Simulation summary

compound & space group & lab value & theory & result \\
\hline
Sr$_8$Pd$_2$P & C2/m & - & r2SCAN+rVV10 & resistivity times mean free path along worst axis 49.2 ×10⁻¹⁶ Ω m² \\
YMg3Au4 & P4/mmm & - & r²SCAN & interband ε2 (3 eV) 4.6; interband ε2 (5 eV) 5.5 \\
C$_{10}$H$_{18}$MnN$_2$O$_8$ & P2$_1$/c & - & r2SCAN+rVV10 & electron mass (along c) 2.9 m_e; electron mass (along b) 21 m_e; electron mass (normal to the bc plane) 43 m_e \\
WO2Br2 & Cc & WO2Br2 (phase not stated): formation enthalpy -170.3 kcal/mol, or -1.477 eV/atom (298 K) & r2SCAN+rVV10 & energy of formation -1.56 eV per atom \\
Cr2NiRu & I4/mmm & - & r²SCAN & nearest neighbours (Cr–Ni) 2.59 Å; nearest neighbours (Cr–Ru) 2.59 Å \\
HoWB4 & Pbam & - & r²SCAN & electron mass (along c) 0.38 m_e; electron mass (along a) 0.49 m_e; electron mass (along b) 0.77 m_e \\
Sc$_6$C$_2$NS$_3$ & C2/m & - & r²SCAN & theoretical band gap 0.00 eV \\
Ti4CrRh3 & P4/mmm & - & r²SCAN & magnetisation 0.046 T; spin polarisation at Fermi level -19 % \\
Cs$_2$HfBr$_4$Cl$_2$ & C2/m & - & r2SCAN+rVV10 & hole mass (along b) 1.0 m_e; hole mass (along c) 4.6 m_e \\
Sr2Pt4In3Sb & P-4m2 & - & r²SCAN & unscreened plasma energy of free electrons 4.18 eV; least unscreened plasma energy over polarisations 2.37 eV; lowest plasmon 10.97 eV; plasmonic quality −ε1/ε2 at 633 nm 0.88; sunlight absorbed by an opaque piece 35 %; daylight through a 10 nm film 35 % \\
aluminium oxide & R$\bar{3}$ & Al2O3 (R-3c): band gap 9.57 eV (at an unstated temperature, by vacuum ultraviolet spectroscopy) & HSE06 & theoretical least direct gap 7.90 eV; theoretical band gap with spin-orbit coupling 7.87 eV \\
Cr2RuSe4 & P-1 & - & r²SCAN & net moment 0.00 μB per atom \\